First-principles data

formula, symmetry, case, functional, result, observed
LaCoSi3, Fmm2, -, DFT-r2SCAN, unit cell dimension a 5.891 Å; lattice parameter b 5.893 Å; unit-cell edge length c 9.646 Å; density 5.596 g cm⁻³; mean NN distance 2.439 Å; mean Co–neighbor distance (5 nearest neighbors) 2.291 Å, -
Sr2Ir2InSi, P4mm, -, DFT-r2SCAN, unit cell dimension a 4.348 Å; unit-cell edge length c 7.732 Å; density 7.981 g cm⁻³; mean NN distance 2.715 Å, -
Mg4Zn4S5Se3, P3m1, -, DFT-r2SCAN, unit cell dimension a 3.976 Å; unit-cell edge length c 26.09 Å; density 3.515 g cm⁻³; mean NN distance 2.406 Å, -
Cs2AgF5, P4/mmm, -, DFT-r2SCAN, unit cell dimension a 6.166 Å; density 4.356 g cm⁻³; mean NN distance 2.290 Å; mean Cs–neighbor distance (10 nearest neighbors) 3.187 Å, -
KLiCu2Br4, I222, -, DFT-HSE06, unit cell dimension a 6.824 Å; lattice parameter b 8.050 Å; unit-cell edge length c 8.580 Å; density 3.472 g cm⁻³; mean NN distance 2.472 Å, -
RaS2, C2/c, -, DFT-r2SCAN, unit cell dimension a 9.540 Å; lattice parameter b 4.897 Å; unit-cell edge length c 9.385 Å; density 4.993 g cm⁻³; mean NN distance 2.499 Å; interaxial angle β in the conventional cell 118.3 degrees, -
NiTi, P21/m, -, DFT-r2SCAN, unit cell dimension a 2.907 Å; lattice parameter b 3.973 Å; unit-cell edge length c 4.901 Å; density 6.543 g cm⁻³; mean NN distance 2.518 Å; interaxial angle β in the conventional cell 107.1 degrees, "a = 2.88, b = 4.115, c = 4.654 Å (B19' monoclinic martensite, 100 K, synchrotron powder XRD, on the paper's own axes), density 6.45 g/cm³ (low-temperature phase, Nitinol, near-equiatomic)"
Mg2Zn2S3Se, P3m1, -, DFT-r2SCAN, unit cell dimension a 3.964 Å; unit-cell edge length c 12.91 Å; density 3.352 g cm⁻³; mean NN distance 2.380 Å; minimum first-shell distance around Zn 2.334 Å; longest Zn bond length in the first coordination shell 2.447 Å, -
RbTlCuAuI4, C2, under uniaxial strain of +1% in the [100] direction, DFT-HSE06, unit cell dimension a 12.30 Å; lattice parameter b 9.054 Å; unit-cell edge length c 8.482 Å; density 5.126 g cm⁻³; mean NN distance 2.789 Å; minimum first-shell distance around Cu 2.459 Å, -
W2RuNi, Pmm2, +1% uniaxial strain along [001], DFT-r2SCAN, unit cell dimension a 2.743 Å; lattice parameter b 4.325 Å; unit-cell edge length c 4.727 Å; density 15.62 g cm⁻³; mean NN distance 2.655 Å; minimum first-shell distance around W 2.642 Å, -
LaPdTe, P-6m2, -, DFT-r2SCAN, unit cell dimension a 4.572 Å; unit-cell edge length c 4.237 Å; density 8.072 g cm⁻³; mean NN distance 2.888 Å, -
Ca4BiTe2Br, I4/mmm, -, DFT-r2SCAN, unit cell dimension a 6.339 Å; unit-cell edge length c 12.86 Å; density 4.526 g cm⁻³; mean NN distance 3.143 Å; mean Te–neighbor distance (6 nearest neighbors) 3.186 Å, -
CaAu2AgZn2, P-3m1, (0001) plane strained biaxially by -3%, DFT-r2SCAN, unit cell dimension a 4.330 Å; unit-cell edge length c 6.960 Å; density 9.883 g cm⁻³; mean NN distance 2.670 Å; minimum first-shell distance around Ag 2.796 Å; longest Ag bond length in the first coordination shell 3.480 Å, -
LiZn2GaS4, I-42m, 15 GPa, DFT-r2SCAN, unit cell dimension a 5.146 Å; unit-cell edge length c 10.06 Å; density 4.183 g cm⁻³; mean NN distance 2.201 Å; minimum first-shell distance around S 2.190 Å; longest S bond length in the first coordination shell 2.228 Å, -
Zr2Pd, Fmmm, -, DFT-r2SCAN, unit cell dimension a 4.714 Å; lattice parameter b 4.719 Å; unit-cell edge length c 10.80 Å; density 7.985 g cm⁻³; mean NN distance 2.899 Å; mean Zr–neighbor distance (14 nearest neighbors) 3.176 Å, "Zr2Pd (amorphous): density 7.97 g/cm³ (melt-spun metallic glass, nominal composition)"
Ag2Al2TeSe3, C2, -, DFT-HSE06, unit cell dimension a 12.68 Å; lattice parameter b 6.058 Å; unit-cell edge length c 6.169 Å; density 5.017 g cm⁻³; mean NN distance 2.496 Å; interaxial angle β in the conventional cell 117.6 degrees, -
BeCdHgS3, Cm, -, DFT-HSE06, unit cell dimension a 6.774 Å; lattice parameter b 3.911 Å; unit-cell edge length c 9.829 Å; density 5.334 g cm⁻³; mean NN distance 2.316 Å; mean Hg–neighbor distance (4 nearest neighbors) 2.508 Å, -
Nb2Co, I4/mcm, (110) plane strained biaxially by +3%, DFT-r2SCAN, unit cell dimension a 6.061 Å; unit-cell edge length c 5.150 Å; density 8.613 g cm⁻³; mean NN distance 2.596 Å; minimum first-shell distance around Nb 2.565 Å; longest Nb bond length in the first coordination shell 3.293 Å, -
InAl4P3As2, R3m, at 4.5 GPa, DFT-r2SCAN, unit cell dimension a 3.922 Å; unit-cell edge length c 48.08 Å; density 3.621 g cm⁻³; mean NN distance 2.364 Å; minimum first-shell distance around In 2.461 Å; longest In bond length in the first coordination shell 2.580 Å, -
InGaAl2N4, I-42m, -, DFT-r2SCAN, unit cell dimension a 4.565 Å; unit-cell edge length c 9.066 Å; density 5.177 g cm⁻³; mean NN distance 1.943 Å; minimum first-shell distance around Al 1.909 Å; longest Al bond length in the first coordination shell 1.909 Å, -
LuAuGe, P63mc, -, DFT-PBEsol, unit cell dimension a 4.381 Å; unit-cell edge length c 7.023 Å; density 12.65 g cm⁻³; mean NN distance 2.706 Å; minimum first-shell distance around Lu 2.900 Å; longest Lu bond length in the first coordination shell 3.512 Å, "a = 4.377, c = 7.117 Å (single crystal, 295 K, single-crystal X-ray diffraction)"
NiAs-type MgTe, -, (0001) plane strained biaxially by +0.5%, DFT-r2SCAN, unit cell dimension a 4.229 Å; unit-cell edge length c 6.847 Å; density 4.756 g cm⁻³; mean NN distance 2.982 Å; minimum first-shell distance around Mg 2.982 Å; longest Mg bond length in the first coordination shell 2.982 Å, "unstrained MgTe (wurtzite, P63mc): density 3.85 g/cm³"
B20 PtAl, P213, -, DFT-r2SCAN, unit cell dimension a 4.879 Å; density 12.70 g cm⁻³; mean NN distance 2.603 Å; mean Pt–neighbor distance (7 nearest neighbors) 2.611 Å, "a = 4.85 Å (cubic), density 12.8 g/cm³ (X-ray)"
TiRhCu4, F-43m, -, DFT-r2SCAN, unit cell dimension a 6.693 Å; density 8.971 g cm⁻³; mean NN distance 2.501 Å, -
BiSbSTe2, Cm, -, r2SCAN+D3(BJ), unit cell dimension a 20.28 Å; lattice parameter b 4.201 Å; unit-cell edge length c 7.300 Å; density 6.651 g cm⁻³; mean NN distance 2.892 Å; interaxial angle β in the conventional cell 97.03 degrees, -
α-GeTe, -, -, DFT-HSE06, unit cell dimension a 4.179 Å; unit-cell edge length c 10.94 Å; density 6.028 g cm⁻³; mean NN distance 2.814 Å; minimum first-shell distance around Ge 2.814 Å; longest Ge bond length in the first coordination shell 3.264 Å, "a = 4.173, c = 10.691 Å (300 K, diffraction), density 6.14 g/cm³"
Cs4Pt2S2TeSe, Cm, at 2 GPa, DFT-r2SCAN, unit cell dimension a 8.529 Å; lattice parameter b 10.59 Å; unit-cell edge length c 7.568 Å; density 6.477 g cm⁻³; mean NN distance 2.855 Å; minimum first-shell distance around Se 2.480 Å, -
SrHOI, P63mc, -, DFT-r2SCAN, unit cell dimension a 4.277 Å; unit-cell edge length c 11.51 Å; density 4.216 g cm⁻³; mean NN distance 1.895 Å; minimum first-shell distance around I 3.107 Å; longest I bond length in the first coordination shell 3.811 Å, -
BiGaO2S, P4mm, -, DFT-HSE06, unit cell dimension a 3.776 Å; unit-cell edge length c 5.644 Å; density 7.074 g cm⁻³; mean NN distance 2.119 Å, -
HfZr2, P6/mmm, -, DFT-r2SCAN, unit cell dimension a 5.008 Å; unit-cell edge length c 3.127 Å; density 8.823 g cm⁻³; mean NN distance 2.970 Å, -
Sn3Ge5, Cm, (001) plane strained biaxially by +1%, DFT-r2SCAN, unit cell dimension a 15.96 Å; lattice parameter b 4.284 Å; unit-cell edge length c 7.330 Å; density 5.400 g cm⁻³; mean NN distance 2.546 Å; minimum first-shell distance around Ge 2.489 Å, -
Ga2AlNP2, I-4m2, -3% uniaxial strain along [001], DFT-r2SCAN, unit cell dimension a 3.685 Å; unit-cell edge length c 14.90 Å; density 3.979 g cm⁻³; mean NN distance 2.189 Å; minimum first-shell distance around P 2.305 Å; longest P bond length in the first coordination shell 2.309 Å, -